First-principles data

crystal	space group	case	functional	remark	highest zone-center phonon frequency [cm-1]	measured
epsilon-InSe	-	-	PET-OMAD-S+D3(BJ) (machine-learned potential)	without LO-TO splitting	228	highest zone-centre phonon 226 cm⁻¹ (Raman scattering)
Pt$_4$AgTiCu$_4$	#47	at 5 gigapascals	EAM (force field)	without LO-TO splitting	274	-
CdSn2Se2Te	P3m1	-1.5% biaxial strain in the (0001) plane	r2SCAN	without LO-TO splitting	153	-
Be$_4$TeSe$_3$	#38	-	PBEsol	without LO-TO splitting	568	-
InS	#58	under biaxial strain of -1.5% in the (010) plane	PBEsol	doubtful: it relaxed to a cell whose proportions differ from the given one's by over 8%; without LO-TO splitting	314	unstrained InS (Pnnm): highest zone-centre phonon 317.6 cm⁻¹ (single crystal, 300 K, Raman scattering)
MgCd5ZnTe7	R3m	-	r2SCAN	without LO-TO splitting	270	-
InGa$_3$P$_3$As	#156	-	HISS	without LO-TO splitting	398	-
CdI2-type ZrTe$_2$	-	uniaxial strain ε = +2% along [11$\bar{2}$0]	r²SCAN+D3(BJ)	without LO-TO splitting	214	-